Computed values

DFT (LDA) run on Lu2Co3NiSi4 (space group C222) (remark: doubtful: it includes the strain energy of another functional's geometry) finished: formation energy from the elements = -0.9 eV/atom
DFT-r2SCAN run on V5B6 (space group Cmmm), +2.4% biaxial strain in the (001) plane finished: V/N = 9 Å³ per atom
PBEsol+SOC run on YPtPO (space group P4/nmm), on the lattice of LaPtPO finished: near-Fermi-level density of states (DOS, window half-width ≈ 0.2 eV) = 0.327 states/eV per atom
DFT (LDA) run on PtBiSn6 (space group R-3) (remark: doubtful: it includes the strain energy of another functional's geometry) finished: formation energy from the elements = -0.1 eV/atom
DFT-HSE06 run on YSc2AlN4 (space group Cm) (remark: doubtful: it includes the strain energy of another functional's geometry) finished: formation energy from the elements = -1.7 eV/atom
PET-MAD-S 1.6 (machine-learned potential) run on BaSrF2 (space group R-3m) finished: B_0 = 35 GPa
DFT-PBEsol run on Cu (space group Fm-3m) finished: V/N = 11 Å³ per atom [experiment: volume 11.50 Å³/atom (diffraction)]
LDA+U run on CuCoRhF6 (space group P312), spins parallel finished: theoretical E_gap = 1.0 eV